Within r2SCAN+D3(BJ), triclinic C8H8O2Te2 (P-1, triclinic) (at 1.5 GPa) is found to have a lattice constant a of 3.646 angstrom, a b lattice parameter of 5.693 angstrom, a lattice parameter c of 10.17 angstrom, a D_calc of 3.129 g/cc, an average nearest-neighbour interatomic distance of 1.244 angstrom and a shortest O–neighbor distance in the first coordination shell of 1.248 angstrom.

Within DFT-HSE06, orthorhombic In5As3S3 (Pmm2, orthorhombic) is found to have a lattice constant a of 4.190 angstrom, a b lattice parameter of 12.55 angstrom, a lattice parameter c of 6.009 angstrom, a D_calc of 4.705 g/cc, an average nearest-neighbour interatomic distance of 2.512 angstrom and a shortest S–neighbor distance in the first coordination shell of 2.394 angstrom.

monoclinic copper niobate (C2/m, monoclinic) was studied in DFT-HSE06 (remark: not the ground state), where its lattice constant a equals 9.775 angstrom, its b lattice parameter equals 3.782 angstrom, its lattice parameter c equals 6.424 angstrom, its D_calc equals 5.253 g/cc, its average nearest-neighbour interatomic distance equals 1.847 angstrom and its conventional unit cell angle β equals 113.2 °. When CuNb2O6 (phase not stated) is measured, the density is 5.6 g/cm³.

monoclinic Au5Pt (C2/m, monoclinic) was studied in DFT-r2SCAN, where its lattice constant a equals 9.550 angstrom, its b lattice parameter equals 2.969 angstrom, its lattice parameter c equals 7.995 angstrom, its D_calc equals 19.05 g/cc, its average nearest-neighbour interatomic distance equals 2.853 angstrom and its conventional unit cell angle β equals 114.8 °.

triclinic C26H16 (P-1, triclinic) (at 1 GPa) was studied in r2SCAN+D3(BJ) (remark: doubtful: two programs disagree under rVV10), where its lattice constant a equals 6.384 angstrom and its volume change equals -7.002 %. Experiment gives C26H16 (P-1) a = 6.292, b = 7.673, c = 16.424 Å (single crystal, 123 K, single-crystal X-ray diffraction, on the paper's own axes).

monoclinic C4H3BrN2 (P21/c, monoclinic) was studied in rVV10, where its lattice constant a equals 6.056 angstrom, its b lattice parameter equals 12.61 angstrom, its lattice parameter c equals 7.170 angstrom, its D_calc equals 2.186 g/cc, its average nearest-neighbour interatomic distance equals 1.255 angstrom and its conventional unit cell angle β equals 118.0 °. Experimentally, it has a = 6.137 Å (single crystal, 193 K, single-crystal X-ray diffraction, on the paper's own axes).

Within DFT-r2SCAN, HfMnIr2 (Fm-3m) is found to have a lattice constant a of 6.332 angstrom, a D_calc of 16.16 g/cc and an average nearest-neighbour interatomic distance of 2.742 angstrom.

Within DFT-r2SCAN, orthorhombic ZnHg3CdSe5 (Imm2, orthorhombic) is found to have a lattice constant a of 4.279 angstrom, a b lattice parameter of 4.280 angstrom, a lattice parameter c of 30.60 angstrom, a D_calc of 6.962 g/cc and an average nearest-neighbour interatomic distance of 2.611 angstrom.

Within DFT-r2SCAN, cubic uranium dodecaboride (Fm-3m, cubic) is found to have a lattice constant a of 7.440 angstrom, a D_calc of 5.932 g/cc and an average nearest-neighbour interatomic distance of 1.772 angstrom. Experiment gives it a = 7.473 Å (UB12 type, X-ray diffraction) and a density of 5820 kg/m³, or 5.82 g/cm³ (UB12 type).

Within DFT-r2SCAN, orthorhombic Bi2TaPO10 (Fmmm, orthorhombic) (at 8 GPa) is found to have a lattice constant a of 6.876 angstrom, a b lattice parameter of 7.618 angstrom, a lattice parameter c of 12.57 angstrom, a D_calc of 7.968 g/cc, an average nearest-neighbour interatomic distance of 1.832 angstrom and a mean Bi-site bond distance (CN = 6) of 2.014 angstrom.

rhombohedral PtCo3Ir (R3m, rhombohedral) was studied in DFT-PBEsol, where its lattice constant a equals 2.626 angstrom, its lattice parameter c equals 31.14 angstrom, its D_calc equals 15.11 g/cc and its average nearest-neighbour interatomic distance equals 2.513 angstrom.

CdMg4O5 (I4/mmm) was studied in DFT-r2SCAN, where its lattice constant a equals 3.080 angstrom, its lattice parameter c equals 21.68 angstrom, its D_calc equals 4.677 g/cc and its average nearest-neighbour interatomic distance equals 2.079 angstrom.

Within DFT-r2SCAN, monoclinic Ni6Fe5Si (C2/m, monoclinic) is found to have a lattice constant a of 12.24 angstrom, a b lattice parameter of 5.066 angstrom, a lattice parameter c of 4.301 angstrom, a D_calc of 8.214 g/cc, an average nearest-neighbour interatomic distance of 2.448 angstrom and a conventional unit cell angle β of 91.10 °.

Within DFT-r2SCAN, rhombohedral Zn2SSe (R3m, rhombohedral) (at 1.5 GPa) is found to have a lattice constant a of 3.881 angstrom, a lattice parameter c of 19.03 angstrom, a D_calc of 4.853 g/cc, an average nearest-neighbour interatomic distance of 2.346 angstrom, a shortest Zn–neighbor distance in the first coordination shell of 2.313 angstrom and a maximum first-shell bond length around zinc of 2.438 angstrom.

Within DFT-PBEsol, AgIn8Bi2 (C2/m) (-1.2% biaxial strain in the (100) plane) is found to have a lattice constant a of 16.89 angstrom, a b lattice parameter of 5.019 angstrom, a lattice parameter c of 6.850 angstrom, a D_calc of 8.475 g/cc, an average nearest-neighbour interatomic distance of 3.064 angstrom and a shortest Bi–neighbor distance in the first coordination shell of 3.218 angstrom.

Ti5Ni3Pd3Al (Imm2) (at 9 GPa) was studied in DFT-r2SCAN, where its lattice constant a equals 4.048 angstrom, its b lattice parameter equals 11.90 angstrom, its lattice parameter c equals 6.743 angstrom, its D_calc equals 7.785 g/cc, its average nearest-neighbour interatomic distance equals 2.542 angstrom and its shortest Al–neighbor distance in the first coordination shell equals 2.482 angstrom.